DFT results

[hybrid DFT (HSE06)] CsCl-type CsH in Pm-3m: calculated Eg (direct) = 3.639 eV [measured: CsH (Fm-3m): band gap = 4.4 eV (at zero pressure)]
[HSE06+D3(BJ)] ZrMoSe4 in Cm, nanosheet, layer number N = 1: calculated Eg (direct) = 0.838 eV
[r²SCAN+SOC] LaZnSi in I-4m2, (100) surface, 4.2 Å film (remark: doubtful: the gap is so narrow that the bands may be crossed or inverted): calculated Eg (direct) = 0.324 eV
[hybrid DFT (HSE06)] B2PAs in I-42d, (110) surface, slab thickness = 9.8 Å: calculated Eg (direct) = 1.963 eV
[HSE06+D3] InGeS3 in P-31m, nanosheet, 4 layers thick: calculated Eg (direct) = 2.772 eV
[r²SCAN+D3(BJ)] TiS3 in Cmcm, nanosheet, 3 layers thick: calculated Eg (direct) = 0.437 eV [measured: bulk TiS3 (P21/m): band gap = 0.9 eV (77 K, photocurrent spectroscopy)]
[hybrid DFT (HSE06)] FrPbSb in C2/m, (010) surface, slab thickness = 9.2 Å: calculated Eg (direct) = 0.425 eV
[HISS+SOC] SrTe in P63/mmc, (10-10) surface, slab thickness = 15.9 Å: calculated Eg (direct) = 2.647 eV [measured: bulk SrTe (Fm-3m): smallest direct gap = 3.6 eV (optical spectroscopy)]
[HISS+SOC] Ba3Si2As4 in C2/c, (001) surface, 12.9 Å film: calculated Eg (direct) = 1.674 eV
[HISS] KP in P212121, (100) surface, slab thickness = 9.0 Å: calculated Eg (direct) = 0.425 eV
[DFT (PBEsol)] Cd5Se3Te2 in R3m, (010) surface, slab thickness = 4.4 Å: calculated Eg (direct) = 1.919 eV [measured: CdSe0.6Te0.4 (hexagonal, P63mc): band gap = 1.55 eV (film, optical absorption)]
[HSE06+D3(BJ)] GaS in C2/m: calculated Eg (direct) = 2.779 eV, reciprocal of the direction-averaged inverse hole effective mass = 1.042 m_0 [measured: GaS (P63/mmc): smallest direct gap = 2.92 eV (modulated reflectance at room temperature)]
[hybrid DFT (HSE06)] PbBiO2Cl in Cmcm, (110) surface, slab thickness = 5.1 Å: calculated Eg (direct) = 3.917 eV [measured: PbBiO2Cl (Cmcm): optical gap = 2.45 eV (at an unstated temperature, by diffuse reflectance, on a powder)]
[hybrid DFT (HSE06)] Mg2CdZnO4 in P3m1, (11-20) surface, slab thickness = 8.3 Å: calculated Eg (direct) = 2.899 eV
[HSE06+D3(BJ)] HfSTe in P3m1, nanosheet, 2 layers thick: calculated Eg (direct) = 1.169 eV
[DFT (LDA)] ZnSe in R3m, (11-20) surface, 6.0 Å film: calculated Eg (direct) = 2.419 eV [measured: bulk ZnSe (F-43m): band gap = 2.7 eV (bulk)]
[HISS] BaMgS2 in Pnma, (001) surface, slab thickness = 6.9 Å: calculated Eg (direct) = 3.719 eV
[hybrid DFT (HSE06)] LaO3 in Cmcm, (001) surface, slab thickness = 4.2 Å: calculated Eg (direct) = 2.558 eV
[DFT (LDA)] CsLiZrF6 in P312: calculated Eg (direct) = 6.926 eV
[hybrid DFT (HSE06)] BeZn2SSe2 in Imm2, (100) surface, slab thickness = 7.6 Å: calculated Eg (direct) = 3.428 eV
[HSEsol] Sc5GaN6 in C2/m: calculated Eg (direct) = 2.369 eV
[hybrid DFT (HSE06)] SrCaO4 in C2/m, (010) surface, 7.1 Å film: calculated Eg (direct) = 3.784 eV
[N12-SX] MgCd4S5 in I-4m2: calculated Eg (direct) = 2.568 eV
[hybrid DFT (HSE06)] rock-salt SrS in Fm-3m, (110) surface, 4.2 Å film: calculated Eg (direct) = 3.563 eV [measured: bulk SrS (NaCl structure, Fm-3m): smallest direct gap = 4.83 eV (2 K, at X)]
[HISS] half-Heusler NbCoGe, (110) surface, slab thickness = 10.0 Å: calculated Eg (direct) = 0.507 eV
[WC] NaO2Br in P21/c, (010) surface, 17.0 Å film: calculated Eg (direct) = 1.998 eV
[hybrid DFT (HSE06)] AuBiO2, slab cut parallel to the (001) plane, about 12 Å thick, orientation given in the ordered crystal's axes, with arsenic in place of the outermost bismuth: calculated Eg (direct) = 2.599 eV
[hybrid DFT (HSE06)] Cd3SSeTe in P63mc, (10-10) surface, slab thickness = 7.5 Å: calculated Eg (direct) = 1.795 eV
[r²SCAN+SOC] LiLuTe2 in R-3m: calculated Eg (direct) = 2.311 eV
[DFT (PBEsol)] Sr2ZnNBi in P21/m, (010) surface, slab thickness = 6.3 Å: calculated Eg (direct) = 0.741 eV
[HISS] Sn2Ge3C in Imm2, (100) surface, slab thickness = 9.7 Å: calculated Eg (direct) = 0.630 eV
[DFT (PBEsol)] La2YIn3Te6 in C2/m, (010) surface, slab thickness = 20.0 Å: calculated Eg (direct) = 0.357 eV